First-principles data

Ga2AgCuBr8 [C2]
functional: DFT-PBEsol
K0: 8 GPa

antiperovskite tetramanganese nitride, +0.5% strain applied along the [001] axis
functional: DFT (LDA)
computed electronic band gap: 0.0 eV

Ga4BP4Sb [R3m], pressurized to 9 GPa
functional: rev-vdW-DF2
average DOS within approximately ±0.2 eV of the Fermi level: 0.113 states/eV per atom

TiKF2BrCl [I4/mmm]
functional: SevenNet-0 (machine-learned potential)
enthalpy of formation: -2.5 eV/atom

rhombohedral boron nitride
functional: DFT (LDA)
average volume per atom: 9 Å^3/atom
observed: BN (F-43m): volume = 5.91 Å³/atom (diffraction)

ZnAgAsO4 [I-4]
functional: mBJ
remark: doubtful
hole eff. mass (directional harmonic avg.): 3.362 m_0

zircon-type lutetium orthovanadate, +1.2% strain applied along the [001] axis
functional: DFT-r2SCAN
strain energy: 1.494 meV atom⁻¹
σ (uniaxial, tension positive): 3.092 GPa

ZrSnS2Se2 [Imm2]
functional: PBE0
computed Eg^dir: 1.345 eV

SrVZnF6 [P312]
functional: DFT-PBEsol
net magnetic moment μ: 0.3 μ_B/atom

IrCa3C4 [C2/m]
functional: AM05
average volume per atom: 16 Å^3/atom

Ti2GaN [P63/mmc]
functional: PBEsol+DMFT
largest long-lived d-shell local moment in the paramagnetic state: 0.072 μ_B
largest instantaneous d-shell magnetic moment: 1.549 μ_B
quasiparticle mass enhancement factor m*/mb: 1.171

Pb3CdSSe3 [Imm2], +1% biaxial strain in the (001) plane
functional: HSE12
computed Eg^dir: 1.777 eV

TiVWN3 [P-6]
functional: DFT-PBEsol
average DOS within approximately ±0.2 eV of the Fermi level: 0.090 states/eV per atom
G_VRH: 267.8 GPa
E_Hill: 640.7 GPa
elastic modulus C11: 660.9 GPa
elastic modulus C12: 189.7 GPa
elastic modulus C13: 143.2 GPa

SnTiBa2O6 [Fm-3m]
functional: HISS
average volume per atom: 13 Å^3/atom

MgAg2GeTe4 [I-42m]
functional: GW (G0W0 from r2SCAN)
computed Eg^dir: 0.903 eV

GaIn5P4Sb2 [C222], +0.5% strain applied along the [010] axis
functional: DFT-HSE06
average volume per atom: 28 Å^3/atom

BiBaLi [P-6m2]
functional: PET-MAD-S 1.6 (machine-learned potential)
K0: 24 GPa

CoTaZrSi2 [F222]
functional: PBEsol+SOC
net magnetic moment μ: 0.3 μ_B/atom

SrGeAs2O8 [C2/m]
functional: DFT-PBEsol
K0: 68 GPa

NbRu5Si4 [P4/mmm]
functional: DFT-r2SCAN
enthalpy of formation: -0.6 eV/atom

Al2O3 (alumina) [R3m], (10-10) biaxial strain, ε = +1.2%
functional: rMS-RPBEl
computed Eg^dir: 4.398 eV
observed: unstrained Al2O3 (hR10, R-3c): band gap = 8.7 eV (ceramic, >99% purity)

MgTe (magnesium telluride) [P4/nmm]
functional: HSE06+D3
computed electronic band gap: 2.7 eV
observed: MgTe (phase not stated): band gap = 3.6 eV

ZnBeSe2 [P-4m2]
functional: DFT-r2SCAN
enthalpy of formation: -0.9 eV/atom

Sn2Ag [Fm-3m], +1.6% biaxial strain in (111), no Poisson relaxation
functional: DFT-HSE06
remark: doubtful
average DOS within approximately ±0.2 eV of the Fermi level: 0.504 states/eV per atom
⟨vF⟩: 11.16 10⁵ m/s

HfPdAgZn [F-43m]
functional: DFT-PBEsol
enthalpy of formation: -0.3 eV/atom

delta-Ni2Al3 [P-3m1]
functional: PET-OMat-S (machine-learned potential)
remark: without LO-TO splitting
highest phonon wavenumber at q = 0 (without LO–TO splitting): 376 cm-1

Tl2MoNaF6 [Fm-3m]
functional: DFT-r2SCAN
minimum optical phonon frequency ω_min at the Γ point (imaginary modes negative): 25.95 cm-1

LaAl2C2 [P-3m1]
functional: DFT-r2SCAN
average DOS within approximately ±0.2 eV of the Fermi level: 0.239 states/eV per atom
intraband plasma frequency ωp (isotropic average): 4.499 eV
in-plane Drude plasma frequency: 5.435 eV
intraband plasma energy for polarisation parallel to the c axis: 1.279 eV
bulk resistivity × MFP, directional mean: 17.20 10⁻¹⁶ Ω m²
ab-plane ρ × λ: 11.90 10⁻¹⁶ Ω m²

GaNiMo [Imma]
functional: DFT-r2SCAN
average DOS within approximately ±0.2 eV of the Fermi level: 0.533 states/eV per atom
intraband plasma frequency ωp (isotropic average): 3.465 eV
bulk resistivity × MFP, directional mean: 15.37 10⁻¹⁶ Ω m²

In7P6As [R3m]
functional: DFT-HSE06
computed Eg^dir: 1.068 eV

LaCuSn [F-43m]
functional: PET-OMAD-S (machine-learned potential)
average volume per atom: 25 Å^3/atom

AlB2-type tantalum diboride
functional: N12
average volume per atom: 9 Å^3/atom
observed: volume = 8.93 Å³/atom (diffraction)